Computed values

| Crystal | Symmetry | System | Method | Result | expt. |
|---|---|---|---|---|---|
| Zr$_{3}$S$_{2}$Se$_{4}$ | P3m1, No. 156 | - | mBEEF | calculated band gap 0.77 eV | - |
| Mg$_{2}$ScWO$_{6}$ | R3, No. 146 | R3 atomic arrangement with 25% mixed pairs | r2SCAN | volume 10.9 Å³/atom | - |
| Sr$_{2}$Cu$_{3}$O$_{5}$ | Cmmm, No. 65 | (010) biaxial strain, ε = -1% | BLYP | density of states within about 0.2 eV of the Fermi level 0.310 states/eV per atom | - |
| beta-TaNO | P21/c | at 20 GPa | HSE06 | volume 10.0 Å³/atom | TaNO (P21/c) at ambient pressure: volume = 10.66 Å³/atom (diffraction) |
| CaV$_{3}$O$_{8}$ | C2/m, No. 12 | - | r2SCAN | lattice constant a 8.502 Å; lattice constant b 5.584 Å; lattice constant c 6.756 Å; density 3.323 g/cm³; mean distance to the nearest neighbour 1.780 Å; β of the conventional cell 90.10 ° | - |
| Ba3AsClBr2 | P4/mmm | - | r²SCAN+rVV10 | hole mass (harmonic mean over directions) 0.372 m_e | - |
| Li4Zn3 | R-3m | started as R-3m | r2SCAN | density of states within about 0.2 eV of the Fermi level 0.278 states/eV per atom; energy relative to the I4/mmm structure -36.82 meV/atom | - |
| CsYS$_{2}$ | P6$_{3}$/mmc, No. 194 | - | PBEsol | formation energy -1.92 eV/atom | - |
| monoclinic AgCNS | - | -3% strain applied along the [100] axis | HSE06 | calculated band gap 3.54 eV | AgCNS (C2/c): band gap = 3.4 eV (powder, nanostructure, diffuse reflectance) |
| nitrogen | Immm, No. 71 | - | LDA | mean electron effective mass 2.35 m_e | - |
| NbHf$_{2}$SiC$_{4}$ | P3m1, No. 156 | - | MACE-MPA-0 (machine-learned potential) | volume 14.4 Å³/atom | - |
| In2GaBP4 | Amm2 | - | PBEsol | volume 20.0 Å³/atom | - |